First-principles data

DFT (PBEsol) predicts that the Zn3HgCdS5(11-20) surface (space group R3m) (5.9 Å film) has a valence band maximum below the vacuum level of 5.98 eV.
PBE+D3(BJ) gives a sheet of InSbSeTe2 (space group R3m) (1 layer) (remark: doubtful) a valence band maximum below the vacuum level of 4.76 eV.
HSE06@PBE predicts that the zinc-blende CdS(1 1 0) surface (space group F-43m) (18.5 Å film) has a valence band maximum below the vacuum level of 6.63 eV. As measured, CdS (phase not stated) has an ionisation energy of 6.7 eV (single crystal, (110) face, 1x1 surface).
DFT (PBEsol) gives the RhF3(11-20) surface (space group R-3c) (9.8 Å film) a valence band maximum below the vacuum level of 6.93 eV.
PBE+D3(BJ) predicts that a sheet of 2H-WSSe (space group P63mc) (1 layer) (remark: doubtful) has a valence band maximum below the vacuum level of 5.03 eV.
r2SCAN meta-GGA predicts that a neutral tellurium-on-selenium antisite defect (site 1 of 2) in a sheet of MoSeTe (36-atom cell) (remark: doubtful) has a valence band maximum below the vacuum level of 5.11 eV.
DFT (PBEsol) predicts that the In3Sc2YN6(1 0 0) surface (space group C2/m) (20.9 Å film) has a valence band maximum below the vacuum level of 4.40 eV.
PW91 predicts that the wurtzite InSb(11-20) surface (7.0 Å film) has a valence band maximum below the vacuum level of 4.82 eV. Experimentally, InSb (F-43m) has an ionisation energy of 4.77 eV (photothreshold).
DFT (PBE) gives the NiLiO6I(11-20) surface (space group P312) (9.9 Å film) a valence band maximum below the vacuum level of 7.30 eV.
DFT-LDA gives the ordered InAs0.6Sb0.4(1 0 0) surface (space group Imm2) (4.5 Å film) a valence band maximum below the vacuum level of 5.15 eV.
HSE06@PBE predicts that a (010) film of ordered Hf0.5Zr0.5O2 (about 10 Å thick (on the ordered crystal's own axes)) has a valence band maximum below the vacuum level of 8.22 eV.
PBEsol+D3(BJ) gives the (010) surface of Te2GeO6 (space group P21/c) (10.3 Å film) a valence band maximum below the vacuum level of 6.60 eV.
HSE06@PBE predicts that the AlGaBAs3(11-20) surface (space group P3m1) (5.8 Å film) has a valence band maximum below the vacuum level of 4.94 eV.
DFT (PBEsol) predicts that the (001) surface of ZrS2 (space group P21/c) (9.3 Å film) has a valence band maximum below the vacuum level of 5.37 eV. Measurements on ZrS2 (P-3m1) find an ionisation energy of 6.9 eV (single crystal, (001) face, photoemission threshold).
rev-vdW-DF2 predicts that a sheet of orthorhombic GeS (3 layers) has a valence band maximum below the vacuum level of 5.10 eV. Experimentally, GeS (orthorhombic (GeS-type, Pnma)) has an ionisation energy of 5.7 eV (photoemission).
DFT-LDA predicts that a (10-10) film of AlAs (about 14 Å thick, with Sb for the outermost As) has a valence band maximum below the vacuum level of 4.63 eV.